First-principles data

Q: What does DFT (LDA) give for the tetragonal Bi₂Ag₂Sr (100) surface [P4/nmm, No. 129] (9.5 Å thick)?
A: The density of states within about 0.2 eV of the Fermi level is 0.394 states/eV per atom.

Task: estimate the v2-sregTM result for the hexagonal ordered ScTe₀.₅Se₀.₅ (11-20) surface [P-6m2, No. 187] (3.9 Å thick).
Answer: density of states within about 0.2 eV of the Fermi level 0.861 states/eV per atom

Q: What does DFT-HSE06 give for the (110) surface of Ag4SnSb [P4/mmm] (5.2 Å film) (remark: doubtful: the average over energy may be far from the value at the Fermi level itself, and can even change the other way)?
A: The density of states within about 0.2 eV of the Fermi level is 0.331 states/eV per atom.

As measured, CoRh2Sb (I4/mmm) has an ordered moment of 1.95 μB (single crystal, for Co, 25 K, XMCD sum rules).
Q: What does DFT-PBEsol give for tetragonal Heusler CoRh₂Sb?
A: The density of states within about 0.2 eV of the Fermi level is 0.557 states/eV per atom, the mean Fermi velocity is 3.774 10⁵ m/s, the spin polarisation near the Fermi level is -24.93 % and the largest spin moment on one atom is 1.597 μB.